{"compound": "CaZn₂P₂", "space_group": "P3̄m1", "system": "-3% uniaxial strain along [0001], other dimensions held", "method": "HSE06@PBE", "calculated bandgap energy [eV]": 1.36}
{"compound": "ordered W₀.₅Mo₀.₅S₂", "space_group": "P3̄m1", "system": "-3% biaxial strain in the (0001) plane, other dimensions held", "observed": "unstrained W0.5Mo0.5S2 (alloy, P63/mmc): band gap = 1.4 eV (photoluminescence at ambient conditions)", "method": "PBE0@PBE", "calculated bandgap energy [eV]": 1.94}
{"compound": "Pb₃GeSn₂", "space_group": "P3m1", "system": "at 6 GPa", "method": "optB86b-vdW", "mean density of states in a window of roughly ±0.2 eV centred on E_F [states/eV per atom]": 0.160}
{"compound": "RuCoNi₂", "space_group": "F4̄3m", "system": "on the lattice of MnCoNi2", "method": "DFT-PBEsol", "mean nearest-neighbour (NN) spacing [Å]": 2.422, "mean Ru-site bond distance (CN = 8) [Å]": 2.422}
{"compound": "iron(II) sulfide (FeS)", "space_group": "P4/nmm", "observed": "FeS (hexagonal troilite, P-62c): band gap = 0.04 eV", "method": "WC", "remark": "not the ground state", "calculated bandgap energy [eV]": 0.00}
{"compound": "cubic perovskite barium titanate", "method": "DFT (LDA)", "remark": "doubtful: the differences between the cells may be largely numerical noise or rounding", "harmonic mean of the directional hole effective masses [m₀]": 1.076}
{"compound": "FePtNi₄", "space_group": "P3m1", "system": "+1% biaxial strain in the (0001) plane", "method": "DFT-PBEsol", "mean density of states in a window of roughly ±0.2 eV centred on E_F [states/eV per atom]": 1.443, "spin polarization near the Fermi level [%]": -73.92, "maximum local spin moment [μB]": 2.541, "strain energy E_s [meV atom⁻¹]": 3.174, "half-trace of the in-plane stress tensor (compression negative) [GPa]": 4.059}
{"compound": "MoS2", "system": "sheet, +1.2% biaxial strain in its plane", "method": "DFT (LDA)", "remark": "without LO-TO splitting", "ω_max(Γ) [cm⁻¹]": 473}
{"compound": "erbium tantalate (ErTaO₄)", "space_group": "I4̄m2", "method": "MACE-MPA-0 (machine-learned potential)", "lowest optical-branch frequency at the BZ center (negative for an imaginary mode) [cm⁻¹]": 37.19}
{"compound": "LuFe6Sn6", "space_group": "P6/mmm", "method": "DFT-PBE", "maximum local spin moment [μB]": 2.300}
{"compound": "Si₂GeO₆", "space_group": "C222", "system": "-2% biaxial strain in the (100) plane", "method": "rigid-ion Morse (force field)", "strain energy E_s [meV atom⁻¹]": 7.057, "half-trace of the in-plane stress tensor (compression negative) [GPa]": -3.773}
{"compound": "PdCuSn₈", "space_group": "C222", "system": "-1.2% uniaxial strain along [100]", "method": "PW91", "mean density of states in a window of roughly ±0.2 eV centred on E_F [states/eV per atom]": 0.416}